Lattice constant a: calculated and measured

tetragonal Rb2TeI6
- calculated, HSE06: 8.197 Å
- calculated, r2SCAN: 8.1 Å
- experiment: 8.136 Å

NdCoAsO (P4/nmm)
- calculated, PBEsol: 3.889 Å
- experiment: 3.979 Å (tetragonal ZrCuSiAs-type (1111), 5 K, synchrotron X-ray powder diffraction)
- experiment: 3.982 Å
- experiment: 3.965 Å (polycrystal, X-ray diffraction)
- experiment: 3.984 Å (tetragonal ZrCuSiAs type, 300 K, powder neutron diffraction)

Na2SO3 (P-3)
- calculated, PBE: 5.535 Å
- calculated, PBEsol: 5.466 Å
- calculated, PBE0: 5.47 Å
- experiment: 5.451 Å (hexagonal)
- experiment: 5.45 Å (G3_2)
- experiment: 5.44 Å (G3_2)

ErAuSn (F-43m)
- calculated, PBE: 6.777 Å
- experiment: 6.606 Å (diffraction)

CeTiGe (I4/mmm)
- calculated, PBEsol: 3.983 Å
- experiment: 4.149 Å (polycrystal, X-ray powder diffraction)

CeCuOSe (P4/nmm)
- calculated, PBEsol: 3.918 Å
- experiment: 4.019 Å

eta-Mn3N2 (I4/mmm)
- calculated, r2SCAN: 2.962 Å
- experiment: 2.974 Å (tetragonal)
- experiment: 2.977 Å (powder, XRD Rietveld refinement)

NdNi4In (F-43m)
- calculated, PBEsol: 6.992 Å
- experiment: 7.118 Å (MgCu4Sn type)